LaAu2AgZn2 (P-3m1) / mBEEF / calculated bandgap: 0.00 eV
GeInNi (F-43m, cubic) / DFT-r2SCAN / calculated bandgap: 0.00 eV
wolframite-type NiMoO4 (P2/c) / DFT-HSE06 (remark: not the ground state) / calculated bandgap: 3.11 eV [expt.: band gap = 1.7 eV (polycrystal, 295 K, optical reflectance edge)]
KScTe2 (R3m, rhombohedral) / B1WC / calculated bandgap: 1.85 eV
CdPb2S3 (Immm), +0.8% biaxial strain in the (001) plane / DFT-HSE06 / calculated bandgap: 1.17 eV
As3Ca2N8P (P1, triclinic) / DFT-HSE06 / calculated bandgap: 3.94 eV
AlAu2InS2Se2 (C2, monoclinic) / revTPSS / calculated bandgap: 1.62 eV
3C-carborundum (F-43m, cubic), +1.5% (110) biaxial strain / HSEsol / calculated bandgap: 2.05 eV [expt.: unstrained SiC (F-43m): band gap = 2.3 eV]